With r2SCAN meta-GGA, we obtain for orthorhombic Ge$_{2}$U [#65] a density of electronic states g(E) within roughly 0.2 eV on either side of the Fermi level of 0.843 states/eV per atom, a spin polarization near the Fermi level of 34.19 % and a maximum local spin moment of 2.018 Bohr magnetons. Experimentally, it has an ordered moment of 1.5 μB (orthorhombic, single crystal, for U).
Calculations on beta-SeSn [#63] with DFT-LDA (remark: doubtful: it includes the strain energy of another functional's geometry) yield a formation energy per atom of -0.41 eV per atom. Experiment gives it a formation enthalpy of -94.5 kJ/mol (β, 298 K).
Calculations on ZrIrCuAl [F-43m] with SCAN yield a density of electronic states g(E) within roughly 0.4 eV on either side of the Fermi level of 0.567 states/eV per atom.
Calculations on GeIn4STe6 [P-3m1] with HSE06 hybrid DFT yield a computed E$_{g}$ of 0.00 eV.
Calculations on tetragonal RuTi$_{3}$Zn$_{2}$ [#139] (I4/mmm atomic arrangement with 67% mixed pairs) with PET-OMat-S (machine-learned potential) yield a polycrystalline shear wave velocity of 2.421 km/s and a Debye temperature from elastic wave velocities of 327.4 K.
With r2SCAN meta-GGA, we obtain for Ti8CuPdZn2 [I4/mmm] a volume per atom of 15.9 Å^3/atom.
Calculations on rhombohedral H$_{12}$N$_{3}$OPSi$_{6}$ [#160] with MACE-MPA-0+D3(BJ) (machine-learned potential) (remark: doubtful: it relaxed to a cell whose proportions differ from the given one's by over 8%) yield a volume per atom of 11.7 Å^3/atom.
Calculations on cubic AgCo$_{2}$Nb [#225] with DFT (PBEsol) yield a formation energy per atom of 0.14 eV per atom.